GGA-PBEsol predicts that ordered Ba2AuSb0.5P0.5 (P2/m) (remark: without LO-TO splitting) has a top zone-centre optical mode of 178 1/cm.
PET-MAD-S 1.6+D3(BJ) (machine-learned potential) gives C15H7Cl2N4O2 (P2_1/c) (at 2 GPa) (remark: without LO-TO splitting) a top zone-centre optical mode of 3266 1/cm.
GGA-PBEsol predicts that 6H-ZnS (remark: without LO-TO splitting) has a top zone-centre optical mode of 339 1/cm. In the lab, ZnS (F-43m) shows a highest zone-centre phonon of 277 cm⁻¹ (Raman scattering at room temperature).
MACE-MPA-0 (machine-learned potential) gives Ti5Ta4Cu (P4/mmm) (remark: without LO-TO splitting) a top zone-centre optical mode of 208 1/cm.
HSE gives MgSn2Sb2 (R-3m) (remark: without LO-TO splitting) a top zone-centre optical mode of 175 1/cm.
rVV10 predicts that C4H12AgN2O6 (C2/c) (remark: without LO-TO splitting) has a top zone-centre optical mode of 3363 1/cm.
MACE-MPA-0 (machine-learned potential) gives BaFe2SnO6 (P4/mmm) (remark: without LO-TO splitting) a top zone-centre optical mode of 528 1/cm.
SevenNet-0 (machine-learned potential) gives HfTa3Nb3C7 (R3m) (remark: without LO-TO splitting) a top zone-centre optical mode of 639 1/cm.